Simulation summary

Within vdW-DF3-opt1, rhombohedral S in R-3 (at 1 GPa) is found to have a volume per atom of 20.6 Å³ per atom. Measurements on S (R-3) at ambient pressure find a volume of 24.10 Å³/atom (diffraction).
AlLaCN2O2 in P3m1 was studied in hybrid DFT (HSE06), where its calculated minimum direct band gap equals 4.313 eV.
Within DFT-PBEsol, delafossite GaCuO2 in R-3m (at 2.5 GPa) is found to have a total (electronic + ionic) dielectric constant of 10.4.
Within AM05, La3Fe2RuCo6 in C2/m is found to have a mean density of states in a window of roughly ±0.4 eV centred on EF of 1.169 states/eV per atom, a near-EF spin polarization of -33.69 % and a maximum atom-resolved spin moment of 2.201 Bohr magnetons.
SnSc4O2Se in P-6m2 was studied in DFT-PBEsol, where its electrical resistivity at 300 K equals 30.3 micro-ohm cm.
Within DFT-PBEsol, In2BiSbS6 in Pmn21 (+1.5% biaxial strain in the (100) plane, other dimensions held) (remark: without LO-TO splitting) is found to have a maximum zone-center phonon frequency (no LO-TO splitting) of 304 1/cm.
Ru5RhAl6 in P4/mmm was studied in PET-OMat-S (machine-learned potential), where its GH equals 99.18 GPa, its Young's modulus E in the Hill approximation equals 254.2 GPa, its elastic constant C11 equals 293.5 GPa, its elastic constant C12 equals 142.7 GPa, its elastic constant C13 equals 143.8 GPa and its elastic constant C33 equals 295.9 GPa.
Within PET-MAD-S 1.6 (machine-learned potential), GaYP2 in P-4m2 is found to have a volume per atom of 25.5 Å³ per atom.
Within SCAN+rVV10, Ba2MnCo3Sb4 in C222 is found to have a net spin moment of 0.76 Bohr magnetons per atom.
Within TASK, Ga5PBi2Sb2 in R3m is found to have a mean density of states in a window of roughly ±0.2 eV centred on EF of 0.035 states/eV per atom.
RuFrCl6 in R-3 was studied in DFT-PBEsol (remark: not the ground state; doubtful), where its electron effective mass m* equals 1.32 mₑ.
ZnMgHg4SeTe5 in Cm was studied in r2SCAN+D4+SOC (remark: doubtful: it includes the strain energy of another functional's geometry), where its enthalpy of mixing ΔH_mix from the Cm end members Hg4Zn2SeTe5 and Hg4Mg2SeTe5 equals -10.31 meV per atom.
Al2ZnAu5 in Cmmm was studied in DFT-PBEsol, where its min. optical phonon freq. at Γ (imag. as negative) equals -30.69 1/cm.
cubic InN was studied in r2SCANh, where its calculated minimum direct band gap equals 0.421 eV. Experimentally, it has a band gap of 0.61 eV (zincblende, direct).
Within HISS, MoSiGe in P3212 is found to have a direction-averaged hole mass mh (harmonic mean) of 0.504 mₑ and an enthalpy of mixing ΔH_mix from the P6222 end members MoSi2 and MoGe2 of 29.28 meV per atom.
Within LAK, SnP2 in Pa-3 is found to have a mean density of states in a window of roughly ±0.4 eV centred on EF of 0.126 states/eV per atom.
GaAuSe2 in I-42d was studied in r2SCAN+D3(BJ)-ATM, where its formation energy per atom equals -0.37 eV atom⁻¹.
ZrPd3Au2 in Cmmm (-1% biaxial strain in the (001) plane) was studied in OFR2, where its volume per atom equals 16.1 Å³ per atom.
MoVS2Se2 in P-6m2 was studied in r2SCAN+rVV10, where its crystal density equals 5.336 g/cc, its average nearest-neighbour interatomic distance equals 2.446 Å, its lattice parameter a equals 3.247 Å, its lattice constant c equals 12.58 Å and its ⟨d⟩ from the V site to its 6 NNs equals 2.378 Å.
BaO2 in Fm-3m was studied in DFT (LDA), where its volume per atom equals 17.7 Å³ per atom. When BaO2 (I4/mmm) is measured, the volume is 16.33 Å³/atom (diffraction).
Within DFT-PBEsol, InNi2PdCo in P3m1 (remark: without LO-TO splitting) is found to have a maximum zone-center phonon frequency (no LO-TO splitting) of 276 1/cm.
Tl2MgSiS4 in I-42m was studied in PET-OMAD-S (machine-learned potential), where its volume per atom equals 23.1 Å³ per atom.
ZnCd3S3Te in P3m1 (+3% biaxial strain in the (0001) plane) was studied in DFT-PBEsol (remark: without LO-TO splitting), where its maximum zone-center phonon frequency (no LO-TO splitting) equals 309 1/cm.
Cu3Zr3SiGe2 in P-62m was studied in PET-OMat-S (machine-learned potential), where its bulk modulus B0 equals 127 GPa.
Within hybrid DFT (HSE06), AuRhIr2Ba2B4 in C222 is found to have a min. optical phonon freq. at Γ (imag. as negative) of 71.47 1/cm.
LiN3 in R-3m was studied in DFT (r2SCAN), where its electron effective mass m* equals 1.60 mₑ.
Within DFT-PBEsol, InAl5As3P3 in P3m1 is found to have a direction-averaged hole mass mh (harmonic mean) of 0.280 mₑ, a GH of 39.38 GPa, a Young's modulus E in the Hill approximation of 100.7 GPa, an elastic constant C11 of 135.7 GPa and an elastic constant C12 of 49.23 GPa.
Rh4TiHf3Sb4 in P-43m was studied in DFT-PBEsol (remark: doubtful), where its average high-frequency dielectric constant equals 16.65 and its long-wavelength refractive index n∞ averaged over polarisation directions equals 4.081.
Within WC, RbBrCl2 in R-3m is found to have an electron effective mass m* of 0.99 mₑ.
YLaGe2 in Amm2 was studied in SevenNet-l3i5 (machine-learned potential), where its volume per atom equals 25.2 Å³ per atom.
Within DFT-PBEsol, Ta2CSb in P63/mmc (remark: without LO-TO splitting) is found to have a maximum zone-center phonon frequency (no LO-TO splitting) of 639 1/cm.
La2NiTe in R-3m (on the lattice of La2PtTe) was studied in DFT (r2SCAN) (remark: without LO-TO splitting), where its maximum zone-center phonon frequency (no LO-TO splitting) equals 135 1/cm.